DFT results

| crystal | space group | system | functional | remark | result | observed |
|---|---|---|---|---|---|---|
| ClGdO3Se | Pnma | - | BEEF-vdW | doubtful: it includes the strain energy of another functional's geometry | ΔHf -2.07 eV per atom | - |
| Cs2VBr6 | Fm-3m | In substituting for V, 1 in 4 | r2SCAN | - | total magnetic moment per cell 2 μ_B; highest spin moment of any atom 0.877 μ_B | - |
| Ge2MoSi4Ti2 | C222 | (001) surface, film thickness 13.1 Å | HSEsol | - | calculated bandgap energy 0.00 eV | - |
| Pb3O4 | P42/mbc | - | HSE06 | doubtful: it includes the strain energy of another functional's geometry | ΔHf -1.01 eV per atom | formation enthalpy = -718.6 kJ/mol, or -1.064 eV/atom (298 K, Kubaschewski thermochemical tables) |
| AgHf2Nb | P4/mmm | V_{Hf}[0], 32-atom simulation cell | MVS | - | density of electronic states g(E) within roughly 0.4 eV on either side of the Fermi level 0.943 states/eV per atom | - |
| wolframite indium tantalate | - | (001) surface, film thickness 7.8 Å | LDA | - | ionisation energy 6.93 eV | - |
| AsHf2NiP | P6_3/mmc | (10-10) surface, film thickness 9.8 Å | PBEsol | - | calculated bandgap energy 0.00 eV | - |
| Ba2GeO6Sn | P2_1 | - | HSE06 | - | ΔHf -2.28 eV per atom | - |
| In4TaTi5 | P4/mmm | (110) surface, film thickness 8.3 Å | r2SCAN | - | WF 4.27 eV | - |
| Ge2N2O | Cmc21 | P substituting for N, 6.25% P | HSE06 | - | a 9.370 angstrom; b lattice parameter 5.814 angstrom; cell length c 5.182 angstrom; average bond length at the dopant site (3 nearest neighbors) 2.240 angstrom; relative variation of the volume per atom 1.552 % | - |
| ordered YAs0.5Sb0.5 | - | (11-20) film, slab thickness of about 8 Å, indexed in the ordered cell, Y atoms nearest the surface replaced with La | LDA | - | density of electronic states g(E) within roughly 0.2 eV on either side of the Fermi level 0.222 states/eV per atom | - |
| CaRbSb | - | (100) film, ca. 11 Å thick, outermost calcium exchanged for magnesium | r2SCAN | - | ionisation energy 3.79 eV | - |
| Ag5Al | Cmmm | (010) surface, film thickness 6.0 Å | r2SCAN | doubtful | WF 4.28 eV | - |
| NiRuSi2Ta2 | R3m | V_{Ta}[0] (next to 1 Ni and 3 Ru), 24-atom simulation cell | HSE06 | - | calculated widest gap in the density of states around EF 0.305 eV; calculated energy separation between the highest filled and lowest empty states 0.189 eV; total magnetic moment per cell 1 μ_B; highest spin moment of any atom 0.238 μ_B | - |
| Lu3NiGa2In2Ge | Amm2 | - | PET-OMat-S (machine-learned potential) | - | compression modulus 78 GPa | - |
| MgCdSeTe | Cc | (010) surface, 13.2 Å film | HSE06 | - | ⟨dNN⟩ 2.630 angstrom; film thickness t from the outermost nuclear positions 11.68 angstrom; min. internuclear distance 2.513 angstrom | - |
| GePd5PtSi2 | Amm2 | (010) surface, film thickness 11.2 Å | HSE12s | - | density of electronic states g(E) within roughly 0.2 eV on either side of the Fermi level 0.195 states/eV per atom | - |
| Nb2Sn2Te5SSe2 | Cm | - | r²SCAN+rVV10 | - | ΔHf -0.45 eV per atom | - |
| magnesium orthogermanate | Pbam | (010) surface, film thickness 13.5 Å | PBEsol | - | electron affinity χ 3.25 eV | - |
| Ba2LaRh | P4/nmm | (101) surface, 8.0 Å film | PBEsol | - | calculated bandgap energy 0.00 eV | - |
| Al2In3N2P3 | Imm2 | (010) surface, film thickness 5.8 Å | r²SCAN+rVV10 | - | ionisation energy 4.91 eV | - |
| Au3Mn | I4/mmm | (100) surface, film thickness 8.0 Å | BEEF-vdW | - | electron spin polarization in an energy window around EF -31.14 %; highest spin moment of any atom 4.156 μ_B | - |
| Bi2Cu2O2SSe | P4mm | - | r²SCAN+D3(BJ) | - | direction-averaged hole mass mh (harmonic mean) 0.647 m_0 | - |
| Al3CuTi2W10 | Fmm2 | - | HSE06 | - | ΔHf 0.02 eV per atom | - |